DFT (PBEsol) run on HfTiNi2 (1 0 0) (P21/m, No. 11), film 9.5 angstroms in thickness finished: E_vac − E_F = 4.0 eV
DFT (r2SCAN) run on Ca3Zn2As4 (C2/m, No. 12), Ga_Zn, sublattice concentration 1/8 finished: substitution energy E_sub = 0.2 eV
hybrid DFT (HSE06) run on Fe2Pd8Au (C2/m) finished: electronic DOS in a window of about ±0.4 eV centered on the Fermi energy = 0.410 states/eV per atom, near-E_F spin polarization = -46.87 %, largest atomic spin magnetic moment = 3.821 Bohr magnetons
DD-RSH-CAM run on Cs2Pt3Se4 (Fmmm, No. 69), Br_Se, sublattice concentration 1/16 finished: calculated maximum bandgap in the neighbourhood of the Fermi energy = 1.103 eV, calculated E_gap (HOMO-LUMO) = 0.981 eV, net magnetic moment of the simulation cell (spin only) = 1 Bohr magnetons, largest atomic spin magnetic moment = 0.257 Bohr magnetons
r²SCAN+D3(BJ) run on Na2ZrCl6 (R-3, No. 148), two-dimensional crystal, layer count 1 finished: IP = 8.6 eV
optPBE-vdW run on La2RhPt3Si4 (C222, No. 21), Sr_La, sublattice concentration 1/6 (remark: doubtful: it includes the strain energy of another functional's geometry) finished: substitution energy E_sub = 0.9 eV
DFT (PBEsol) run on Sn3S2Se4, neutral Se-on-Sn antisite (next to 4 S and 2 Se) in a sheet, 27-atom cell finished: CBM depth below vacuum = 5.1 eV
DFT (r2SCAN) run on KInP (C2/m, No. 12), neutral V_In, supercell of 36 atoms finished: average outward movement of the atoms coordinating the defect site = 0.189 Å, displacement d_max of the most displaced host atom = 0.355 Å
DFT (r2SCAN) run on NbWMo2Te8 (P-6m2, No. 187), As_Te (site 4 of 4), sublattice concentration 1/32 (remark: doubtful: the cells may differ in a second way, such as a distortion that only some of them made, so their differences needn't come from the stated change) finished: electronic DOS in a window of about ±0.4 eV centered on the Fermi energy = 0.363 states/eV per atom
optB88-vdW run on AuCu2Sn3 (P63/mmc, No. 194) finished: electronic DOS in a window of about ±0.4 eV centered on the Fermi energy = 0.321 states/eV per atom
DFT (r2SCAN) run on Nb4W2Mo3 (P-3m1), (11-20) surface, 6.8 Å film finished: mean distance to the closest neighbouring atom = 2.706 Å, vertical distance between the film's topmost and bottommost nuclei = 4.548 Å, closest atom–atom distance = 2.654 Å
DFT (r2SCAN) run on Ba4MgIn (P4/mmm, No. 123) (remark: doubtful) finished: electronic DOS in a window of about ±0.2 eV centered on the Fermi energy = 0.763 states/eV per atom
MACE-MPA-0 (machine-learned potential) run on Sc3Mo4 (1 0 0) (I4/mmm, No. 139), film 7.9 angstroms in thickness finished: surface energy per unit area = 2.0 J/m2
DFT (PBEsol) run on AuAl (1 0 1) (I4/mcm, No. 140), film 10.5 angstroms in thickness finished: surface energy per unit area = 1.2 J/m2
DSH run on Ca2HgI4 (R-3m, No. 166), neutral V_Ca, supercell of 28 atoms finished: calculated E_gap (HOMO-LUMO) = 2.569 eV
DFT (PBEsol) run on Y3MoC3 (Cmcm, No. 63), neutral V_Y (site 2 of 2), 28-atom simulation cell, with respect to the elemental phases finished: E_form = 5.5 eV
r²SCAN+D3(BJ) run on Hf2Zr2VS10 (C2/m, No. 12) finished: electronic DOS in a window of about ±0.4 eV centered on the Fermi energy = 0.147 states/eV per atom, near-E_F spin polarization = 68.93 %, largest atomic spin magnetic moment = 1.086 Bohr magnetons
r²SCAN+rVV10 run on 1T-PdSe2, Pt_Pd, sublattice concentration 1/9 finished: substitution energy E_sub = -0.3 eV
r²SCAN+D3(BJ) run on Hf5N4 (I4/m, No. 87) (remark: doubtful: it includes the strain energy of another functional's geometry) finished: ΔE_f = -1.8 eV atom⁻¹
DFT (r2SCAN) run on CoNi8 (I4/mmm), Cu substituting for Ni (next to 1 Co and 11 Ni), 1 in 24 finished: electronic DOS in a window of about ±0.4 eV centered on the Fermi energy = 1.089 states/eV per atom, near-E_F spin polarization = -74.40 %, net magnetic moment of the simulation cell (spin only) = 22.91 Bohr magnetons, largest atomic spin magnetic moment = 2.079 Bohr magnetons
rVV10 run on 2H-NbTe2 finished: average volume per atom = 28 Å^3/atom; vs experiment: NbTe2 (C2/m): volume 26.20 Å³/atom (diffraction)
DFT (r2SCAN) run on Cu4Ge2Te5Se (P1, No. 1) finished: calculated band gap E_g = 0.0 eV
DFT (PBEsol) run on Au8Cu4Bi (C2/m), neutral Au vacancy (site 2 of 4), 26-atom cell, from the pure elements finished: E_form = 0.8 eV
SCAN0 run on ScGeSb3Te7 (P3m1, No. 156), neutral Ge_Te (site 2 of 7), supercell of 36 atoms (remark: doubtful) finished: calculated maximum bandgap in the neighbourhood of the Fermi energy = 0.468 eV, calculated E_gap (HOMO-LUMO) = 0.468 eV
hybrid DFT (HSE06) run on CaMgSi2P4 (I-4), (100) surface, 9.5 Å film finished: IP = 5.8 eV
DFT (r2SCAN) run on UMnO4 (Imma, No. 74), neutral V_Mn, supercell of 24 atoms finished: net magnetic moment of the simulation cell (spin only) = 13 Bohr magnetons, largest atomic spin magnetic moment = 4.123 Bohr magnetons
HSE12s run on CoCu8 (0 0 1) (I4/mmm, No. 139), film 3.6 angstroms in thickness finished: magnetic moment per atom = 0.2 μB per atom
DFT (PBEsol) run on IrAl2 (10-10) (P-62m, No. 189), film 6.1 angstroms in thickness finished: surface energy per unit area = 2.0 J/m2
DFT (PBEsol) run on Co2Al5 (P63/mmc, No. 194), neutral Co_Al (next to 8 Al and 4 Co), 28-atom supercell, Co-rich conditions finished: E_form = 0.3 eV
DFT (PBEsol) run on YZn4Ga2 (1 1 0) (Cmmm, No. 65), film 11.6 angstroms in thickness finished: E_vac − E_F = 4.5 eV
DFT (r2SCAN) run on NaIn3 (Pm-3m, No. 221), neutral O_i, 32-atom supercell, In-rich conditions finished: E_form = -2.2 eV
DFT (r2SCAN) run on Ta2Si (I4/mcm, No. 140) finished: a-axis lattice constant = 6.169 Å, unit cell dimension c = 5.048 Å; vs experiment: a = 6.157, c = 5.04 Å (CuAl2 type)